DFT results

We ran LDA+U on AgNiB₂F₈ in P3̄m1 and found that its magnetic moment is 0.12 μB per atom. We ran DFT-PBEsol on Mn₆Pt₂Fe in C2/m (remark: not the ground state; doubtful) and found that its magnetic moment is 0.50 μB per atom. We ran r2SCAN0 on RuLiO₃ in P2₁/c (remark: doubtful) and found that its magnetic moment is 0.20 μB per atom. We ran DFT (LDA) on Sn₄CuCo₃ in P3m1 and found that its magnetic moment is 0.42 μB per atom. When CoRhMnGe in F4̄3m (ε = +2% along [111], all other strain components zero) is calculated with DFT (r2SCAN), the magnetic moment is 1.27 μB per atom. As measured, CoRhMnGe (LiMgPdSn-type (Y-type) cubic Heusler, F-43m) has a saturation moment per atom of 1.225 μB (5 K, vibrating sample magnetometry up to 50 kOe). We ran DFT-PBEsol on CoFe₃Ir₄Sr₈ in R3m and found that its magnetic moment is 0.64 μB per atom. We ran optB88-vdW on Ir₂Pd₃PtFe₂ in Pmmm and found that its magnetic moment is 0.98 μB per atom. When MnS₆F₂ in C2/m (-3.6% biaxial strain parallel to (010)) is calculated with M11, the magnetic moment is 0.56 μB per atom. We ran DFT (r2SCAN) on Mn₄Pt₃ in R3 (at a pressure of 10 GPa) (remark: not the ground state) and found that its magnetic moment is 2.33 μB per atom. When Rh5Ni3 in I-4m2 is calculated with HSEsol, the magnetic moment is 0.98 μB per atom. When L10 FeNi (+1.5% axial strain in the [110] direction) is calculated with DFT (r2SCAN), the magnetic moment is 1.77 μB per atom. In the lab, unstrained Fe0.5Ni0.5 (alloy, Fm-3m) shows a saturation moment per atom of 1.69 μB (experimental value quoted from Swartzendruber et al.). When NiCuRb₂Cl₆ in P3̄m1 is calculated with r2SCAN+rVV10, the magnetic moment is 0.30 μB per atom. We ran DFT (r2SCAN) on Fe₈Mo in I4/mmm (remark: doubtful) and found that its magnetic moment is 1.96 μB per atom. We ran rev-vdW-DF2 on VWTa₂Te₈ in P3m1 (biaxially strained by +1.6% in the (0001) plane, cell otherwise fixed) (remark: doubtful) and found that its magnetic moment is 0.08 μB per atom. We ran DFT-PBEsol on BaCe2O4 in Cmcm and found that its magnetic moment is 0.24 μB per atom. When InCu₆V in P4/mmm (lattice parameters set to VPd₆In values) is calculated with DFT-PBEsol, the magnetic moment is 0.29 μB per atom. We ran DFT (r2SCAN) on Ni₂MnCo₇ in P3m1 and found that its magnetic moment is 1.74 μB per atom. We ran DFT-PBEsol on D023 Pd₃Mn (-4.5% biaxial strain parallel to (001)) and found that its magnetic moment is 1.13 μB per atom. When Pd₄Fe₃ in C2/m is calculated with DFT (LDA), the magnetic moment is 1.41 μB per atom. When B2 TiCu in Pm3̄m is calculated with DFT-PBEsol (remark: doubtful), the magnetic moment is 0.44 μB per atom. When Ni₂CdBr₆ in P3̄1m is calculated with rVV10, the magnetic moment is 0.44 μB per atom. We ran WC on Cr₂SrO₅ in P2₁/m and found that its magnetic moment is 0.00 μB per atom. We ran DFT (r2SCAN) on UGeSe in I4/mmm (+0.5% axial strain in the [001] direction) and found that its magnetic moment is 0.69 μB per atom. When NiYb₂BaO₅ in Immm (ε = +1.5% along [001], all other strain components zero) is calculated with hybrid DFT (HSE06) (remark: 4f moments left out), the magnetic moment is 0.22 μB per atom.